Calculated properties

Compound & Symmetry & Case & Method & Remark & Result & expt. \\
\hline
ordered Si$_{2.5}$Ge$_{0.5}$N$_{4}$ & Pm, #6 & biaxially strained by -3% in the (001) plane & DFT-PBE & doubtful & hole effective mass (harmonic mean over directions) 1.409 m_0 & - \\
Sb$_{2}$SeTe$_{2}$ & - & sheet & DFT-PBE & - & min. optical phonon freq. at Γ (imag. as negative) 41.92 cm^-1 & - \\
ordered Si$_{0.5}$Sn$_{0.5}$ & P6$_{3}$mc, #186 & - & DFT-PBEsol & - & speed of sound (shear waves, polycrystal) 2.884 km/s; Θ$_{D}$ (elastic) 317.9 K & - \\
VPtSe4 & C2/m & (100) biaxial strain, ε = +1.2% & PBE+D3(BJ) & - & volume per atom 20.2 Å³/atom & - \\
VWFe21C6 & F-43m & - & DFT-PBE & - & length of lattice vector a 10.46 Å & - \\
ordered Sc$_{0.75}$Al$_{0.25}$N & R$\bar{3}$m, #166 & - & MACE-MPA-0 (machine-learned potential) & - & formation energy per atom -1.74 eV/atom & - \\
Sn$_{3}$S$_{2}$Se & P$\bar{3}$m1, #164 & shear strain of +3.6% between the [0001] and [1$\bar{1}$00] directions & MACE-MPA-0 (machine-learned potential) & - & strain-induced change in total energy 3.571 meV/atom; shear stress 1.232 GPa & - \\
SbBN$_{2}$ & P$\bar{3}$m1, #164 & - & rev-vdW-DF2 & doubtful & electron band mass 0.58 m_0 & - \\
ordered Ga$_{0.25}$Al$_{0.75}$N & Cm, #8 & -2.25% (001) biaxial strain, out-of-plane dimension fixed & HSE06@PBE & - & calculated E$_{g}$ 5.25 eV & Ga0.25Al0.75N (alloy, P63mc): band gap = 5.2 eV (film, doped, 295 K, photoluminescence) \\
KNaVF$_{6}$ & F$\bar{4}$3m, #216 & - & PBE+U & - & calculated E$_{g}$ 0.00 eV & - \\
cerussite (PbCO3) & Pnma & on the lattice of CaCO3 & SCAN & - & electron band mass 0.48 m_0 & - \\
MgAs2O6 & P-421m & - & MACE-MPA-0 (machine-learned potential) & - & formation energy per atom -1.59 eV/atom & - \\
ordered Cs$_{0.5}$K$_{0.5}$Cl & Cmcm, #63 & - & DFT-PBEsol & - & min. optical phonon freq. at Γ (imag. as negative) 28.19 cm^-1; mean high-frequency relative permittivity 2.535; static refractive index n(0) averaged over directions 1.592 & - \\
Cs$_{2}$AuSbCl$_{6}$ & P4/mmm, #123 & - & DFT-PBE & doubtful: the k-mesh, or the interpolation on it, may be too coarse & DOS at the Fermi level 0.180 states/eV per atom & - \\
ordered Cd$_{0.5}$Zn$_{0.5}$S & P3m1, #156 & biaxially strained by -3% in the (0001) plane & PET-OMat-S (machine-learned potential) & - & volume per atom 22.2 Å³/atom & - \\
Sn$_{2}$GePb & Pm, #6 & - & rev-vdW-DF2 & - & volume per atom 34.4 Å³/atom & - \\
aluminum chloride (AlCl3) & R-3c & - & AM05 & - & bulk modulus 36 GPa & - \\
La$_{2}$Sc$_{2}$SnSi & I4mm, #107 & biaxially strained by +0.5% in the (001) plane & DFT-PBE & - & density of electronic states g(E) within roughly 0.2 eV on either side of the Fermi level 1.407 states/eV per atom; strain-induced change in total energy 0.499 meV/atom; average in-plane normal stress (+ tensile, − compressive) 0.548 GPa & - \\
ordered W$_{0.75}$Mo$_{0.25}$Se$_{2}$ & Imm2, #44 & biaxially strained by +0.5% in the (001) plane & PBE+D3(BJ) & - & first-shell W bond distance (max.) 2.539 Å; lattice strain Δd/d$_{0}$ of the (001) planes -0.127 % & - \\
Be$_{2}$Zn$_{2}$S$_{3}$Se & P3m1, #156 & - & DFT-PBEsol & - & volume per atom 17.4 Å³/atom & - \\
Cd$_{3}$ZnSSe$_{3}$ & Cm, #8 & biaxially strained by +2% in the (001) plane & DFT-PBE & - & volume per atom 28.0 Å³/atom & - \\
zinc-blende ScP & - & - & DFT (LDA) & - & calculated E$_{g}$ 1.47 eV & ScP (Fm-3m): band gap = 1.1 eV (p to d gap) \\
Ti$_{2}$AlCu & P4mm, #99 & - & PET-OMat-S (machine-learned potential) & - & volume per atom 15.3 Å³/atom & - \\
Cd3SO6 & P21/m & - & mBJ & - & electron band mass 0.40 m_0 & - \\